Calculated properties

Compound & Symmetry & System & Method & Result & observed \\
\hline
TiCu$_{3}$O$_{4}$ & Cm, monoclinic & - & DFT (PBEsol) & near-Fermi-level density of states (DOS, window half-width ≈ 0.2 eV) 0.511 states/eV per atom & - \\
CsCl-type iron monoaluminide & - & - & PBEsol+DMFT & maximum dynamically screened moment of a d shell in the paramagnetic state 0.557 Bohr magnetons; largest instantaneous d-shell magnetic moment 1.720 Bohr magnetons & - \\
BaCu2SnS4 & P3121 & - & HSE06 hybrid DFT & calculated largest energy gap near the Fermi level 1.651 eV; calculated E$_{LUMO}$ − E$_{HOMO}$ 1.651 eV & band gap = 1.88 eV (UV-vis diffuse reflectance) \\
Y$_{5}$Pd$_{2}$Ag & Fmmm, orthorhombic & neutral V$_\text{Pd}$, 32-atom simulation cell, with respect to the elemental phases & PET-OMAD-S (machine-learned potential) & ΔE$_{f}$ 2.42 eV & - \\
NaAsS$_{2}$(001) & C2/c, monoclinic & 11.0 Å slab & HSE06 hybrid DFT & CBM depth below vacuum 3.65 eV & - \\
Mg$_{2}$Au$_{9}$(001) & C2/m, monoclinic & 12.4 Å slab & r2SCAN meta-GGA & calculated energy gap 0.00 eV & - \\
NiAgCu2Al6 & Cm & - & DFT-LDA & near-Fermi-level density of states (DOS, window half-width ≈ 0.2 eV) 0.263 states/eV per atom & - \\
TiPd$_{2}$ & I4/mmm, tetragonal & Zr$_\text{Ti}$, sublattice concentration 1/9 & DFT (PBEsol) & near-Fermi-level density of states (DOS, window half-width ≈ 0.4 eV) 0.641 states/eV per atom & - \\